Calculated properties

AlFeLa<sub>2</sub>O<sub>6</sub> (No. 225) | PBE | largest atomic spin magnetic moment: 4.012 Bohr magnetons
PbCo<sub>2</sub>Gd<sub>2</sub> (No. 127) | PBE+U | largest atomic spin magnetic moment: 7.000 Bohr magnetons
HfNiF<sub>6</sub> (No. 225) | r2SCAN | largest atomic spin magnetic moment: 1.804 Bohr magnetons
GaAlCo<sub>2</sub>Ag<sub>2</sub>O<sub>6</sub> (No. 25), FM spin arrangement | HSEsol | largest atomic spin magnetic moment: 2.516 Bohr magnetons
V<sub>2</sub>Rb<sub>2</sub>Cs<sub>4</sub>O<sub>7</sub> (No. 14) | PBE+U | largest atomic spin magnetic moment: 0.940 Bohr magnetons
CuFeNbO4 (P4322) | PBE+U | largest atomic spin magnetic moment: 3.720 Bohr magnetons
CaNi2SiO6 (Cc) | PBE+U | largest atomic spin magnetic moment: 1.970 Bohr magnetons
InFeO3 (R-3) | WC | largest atomic spin magnetic moment: 3.846 Bohr magnetons
TaFeLaKO<sub>6</sub> (No. 99) | HSE06 (remark: not the ground state) | largest atomic spin magnetic moment: 4.026 Bohr magnetons
BiFeSr<sub>2</sub>O<sub>6</sub> (No. 225) | LDA (remark: not the ground state) | largest atomic spin magnetic moment: 2.393 Bohr magnetons
Cr<sub>3</sub>MoSr<sub>4</sub>O<sub>12</sub> (No. 123) | r2SCAN | largest atomic spin magnetic moment: 2.660 Bohr magnetons
V<sub>2</sub>ZnLi<sub>2</sub>O<sub>7</sub> (No. 113) | PBE+U | largest atomic spin magnetic moment: 0.000 Bohr magnetons
Cu<sub>5</sub>Mn<sub>2</sub>Nb<sub>8</sub> (No. 136) | PBE | largest atomic spin magnetic moment: 2.810 Bohr magnetons
CrN (No. 139) | BLYP | largest atomic spin magnetic moment: 2.330 Bohr magnetons [measured: CrN (NaCl type): ordered moment 2.4 μB (for Cr, low temperature, neutron diffraction)]
Ru<sub>3</sub>VZr<sub>2</sub>Si<sub>3</sub> (No. 38), ε_[100] = -4.5%, uniaxial | LDA (remark: doubtful) | largest atomic spin magnetic moment: 0.153 Bohr magnetons
FeLi<sub>3</sub>F<sub>6</sub> (No. 148) | r2SCAN | largest atomic spin magnetic moment: 4.290 Bohr magnetons
InMn<sub>5</sub>O<sub>7</sub> (No. 194) | r2SCAN | largest atomic spin magnetic moment: 4.460 Bohr magnetons
spinel CdCr2S4 (Fd-3m), spins alternating (001) planes | PBEsol | largest atomic spin magnetic moment: 2.602 Bohr magnetons | E − E(FM start): 44.33 meV per Cr atom [measured: CdCr2S4 (normal cubic spinel, Fd-3m): ordered moment 3 μB (single crystal, for Cr, 2 K, SQUID magnetometry)]
MnTiFe<sub>4</sub>O<sub>8</sub> (No. 44) | PBE+U | largest atomic spin magnetic moment: 4.470 Bohr magnetons
Cr<sub>3</sub>Mg<sub>4</sub>B<sub>5</sub> (No. 12) | PBE | largest atomic spin magnetic moment: 2.670 Bohr magnetons
MnLa<sub>2</sub>Si<sub>3</sub> (No. 191) | PBE | largest atomic spin magnetic moment: 2.990 Bohr magnetons
FePt (No. 221) | r2SCAN (remark: not the ground state) | largest atomic spin magnetic moment: 3.289 Bohr magnetons [measured: FePt (CuAuI type, P4/mmm): ordered moment 2.8 μB (for Fe, 300 K, atomically ordered)]
Fe<sub>3</sub>CuO<sub>2</sub>F<sub>6</sub> (No. 14) | PBE+U | largest atomic spin magnetic moment: 4.310 Bohr magnetons
MnInCa<sub>2</sub>O<sub>5</sub> (No. 46) | r2SCAN | largest atomic spin magnetic moment: 3.750 Bohr magnetons
Ni<sub>2</sub>CaF<sub>8</sub> (No. 97) | PBE+U | largest atomic spin magnetic moment: 1.130 Bohr magnetons
warwickite-type Fe<sub>2</sub>BO<sub>4</sub> (No. 62) | r2SCAN | largest atomic spin magnetic moment: 3.980 Bohr magnetons
ordered MnS<sub>0.5</sub>Te<sub>0.5</sub> (No. 6), ε_[100] = +1.5%, uniaxial | PBEsol | largest atomic spin magnetic moment: 3.522 Bohr magnetons | strain-induced change in total energy: 0.759 meV atom⁻¹ | σ<sub>uniaxial</sub> (tensile > 0): 0.694 GPa
NiCoLa<sub>2</sub>O<sub>6</sub> (No. 148) | r2SCAN | largest atomic spin magnetic moment: 1.500 Bohr magnetons
NiFeAs<sub>8</sub> (No. 15) | PBE | largest atomic spin magnetic moment: 0.000 Bohr magnetons
LiMg6FeO8 (P4/mmm) | r2SCAN | largest atomic spin magnetic moment: 4.150 Bohr magnetons
NbVBa<sub>2</sub>O<sub>6</sub> (No. 123) | LDA (remark: doubtful) | largest atomic spin magnetic moment: 0.000 Bohr magnetons
TaNdO<sub>4</sub> (No. 13), (010)-plane biaxial strain: -1% | PBEsol | largest atomic spin magnetic moment: 2.809 Bohr magnetons | average in-plane stress (σ<sub>xx</sub> + σ<sub>yy</sub>)/2 (tensile > 0): -3.123 GPa